{"compound": "CsCl-type potassium fluoride", "method": "r²SCAN", "formation energy [eV/atom]": -2.9, "experiment": "KF (Fm-3m): formation enthalpy = -568.9 kJ/mol (298 K)"}
{"compound": "CeIr5Ge2 (cerium iridium germanide)", "space_group": "No. 71", "method": "r²SCAN", "largest atomic moment [μB]": 0.53, "magnetisation [T]": 0.00, "size of the spin polarisation at Fermi level [%]": 0.0, "lead of parallel spins over the best other order [meV per magnetic atom]": -2}
{"compound": "L10 CuAu", "space_group": "P4/mmm", "method": "r²SCAN", "density [g/cm³]": 14.89, "energy above competing phases [meV/atom]": -8, "cohesive energy [eV/atom]": 3.71, "states at Fermi level [per eV per atom]": 0.28, "experiment": "CuAu (tetra-auricupride, P4/mmm): density = 15.03 g/cm³"}
{"compound": "KInSe2", "space_group": "R-3m", "method": "r²SCAN", "electronic permittivity by r2SCAN": 5.93}
{"compound": "NSF", "space_group": "P1", "method": "r2SCAN+rVV10", "density [g/cm³]": 2.10, "energy above competing phases [meV/atom]": 276, "cohesive energy [eV/atom]": 3.42, "experiment": "NSF (P-421c): density = 2.326 g/cm³"}
{"compound": "Cu2V4O11 (copper vanadium oxide)", "space_group": "No. 2", "method": "r²SCAN", "largest atomic moment [μB]": 0.28, "magnetisation [T]": 0.00, "size of the spin polarisation at Fermi level [%]": 100, "lead of parallel spins over the best other order [meV per magnetic atom]": -183}
{"compound": "Tl2CuRhBr6 (thallium copper rhodium bromide)", "space_group": "No. 225", "method": "r2SCAN+rVV10", "net magnetic moment [μB/atom]": 0.0}
{"compound": "half-Heusler TiRhSb", "system": "share: 10", "method": "HSE06 with 10% exact exchange", "band gap by HSE06 with 10% exact exchange [eV]": 1.03}
{"compound": "LiAl(CN2)2", "space_group": "No. 166", "method": "r²SCAN", "volume [Å³/atom]": 10}
{"compound": "barium tetraphosphate", "space_group": "No. 1", "method": "r²SCAN", "calculated band gap [eV]": 5.8}
{"compound": "ordered Ba0.5Sr0.5F2", "space_group": "No. 166", "method": "HSE", "calculated band gap [eV]": 8.7}
{"compound": "Cs2NaLaAs2 (cesium sodium lanthanum arsenide)", "space_group": "No. 72", "method": "r²SCAN", "density [g/cm³]": 4.14, "cohesive energy [eV/atom]": 2.94}
{"compound": "Ca7Pt3", "space_group": "P63mc", "method": "GGA-PBE", "formation energy [eV/atom]": -0.7}
{"compound": "Zr6Co16Ge7 (zirconium cobalt germanide)", "space_group": "No. 225", "method": "r²SCAN", "volume [Å³/atom]": 13}
{"compound": "LiMgIr2As", "space_group": "Cc", "method": "r²SCAN", "net magnetic moment [μB/atom]": 0.0}
{"compound": "LaSbAs", "space_group": "No. 12", "method": "r2SCAN+rVV10", "formation energy [eV/atom]": -1.2}
{"compound": "beryllium fluoride", "space_group": "No. 190", "method": "r2SCAN+rVV10", "volume [Å³/atom]": 11, "experiment": "BeF2 (P6222): volume = 12.43 Å³/atom (diffraction)"}
{"compound": "RbCoI3 (rubidium cobalt iodide)", "space_group": "No. 221", "method": "r2SCAN+rVV10", "net magnetic moment [μB/atom]": 0.0}
{"compound": "cesium arsenide", "space_group": "No. 225", "method": "r²SCAN", "volume [Å³/atom]": 43, "experiment": "Cs3As (P63cm): volume = 46.77 Å³/atom (293 K, diffraction)"}
{"compound": "Pb4Fe3O8 (lead iron oxide)", "space_group": "No. 38", "method": "r2SCAN+U", "density [g/cm³]": 8.20}
{"compound": "Mn3GaC (manganese gallium carbide)", "space_group": "No. 166", "method": "GGA-PBE", "density [g/cm³]": 7.30, "cohesive energy [eV/atom]": 4.55, "states at Fermi level [per eV per atom]": 0.74}
{"compound": "YFe2P2 (yttrium iron phosphide)", "space_group": "No. 139", "method": "r²SCAN", "largest atomic moment [μB]": 1.02, "magnetisation [T]": 0.00, "size of the spin polarisation at Fermi level [%]": 0.0, "lead of parallel spins over the best other order [meV per magnetic atom]": -7}
{"compound": "Rh2Si (rhodium silicide)", "space_group": "No. 62", "method": "GGA-PBE", "net magnetic moment [μB/atom]": 0.0}
{"compound": "MnPCl8", "space_group": "P42/n", "method": "GGA-PBE", "density [g/cm³]": 1.59, "energy above competing phases [meV/atom]": 16, "cohesive energy [eV/atom]": 2.67}
{"compound": "LiHgAsO4", "space_group": "No. 82", "method": "r²SCAN", "calculated band gap [eV]": 2.2}
{"compound": "NiCoMoO6 (nickel cobalt molybdenum oxide)", "space_group": "No. 149", "method": "r2SCAN+U", "density [g/cm³]": 5.66, "energy above competing phases [meV/atom]": 161}
{"compound": "HgAl2Se4 (mercury aluminum selenide)", "space_group": "No. 227", "method": "r2SCAN+rVV10", "bulk modulus [GPa]": 74, "experiment": "HgAl2Se4 (defect chalcopyrite, I-4): bulk modulus = 66 GPa (second-order Birch-Murnaghan fit, high-pressure X-ray diffraction)"}
{"compound": "Na2CoO3 (sodium cobalt oxide)", "space_group": "No. 36", "method": "GGA-PBE", "formation energy [eV/atom]": -1.3}
{"compound": "SiNF", "space_group": "No. 29", "method": "optB86b-vdW", "exfoliation energy [meV/Å²]": 20.5}
{"compound": "CuAlP2Se6", "space_group": "No. 1", "method": "r2SCAN+rVV10", "formation energy [eV/atom]": -0.4}
{"compound": "Y2TeSeS", "space_group": "No. 160", "method": "r2SCAN+rVV10", "formation energy [eV/atom]": -2.0}
{"compound": "NaNiTiO4", "space_group": "P21/m", "method": "r²SCAN", "net magnetic moment [μB/atom]": 0.1}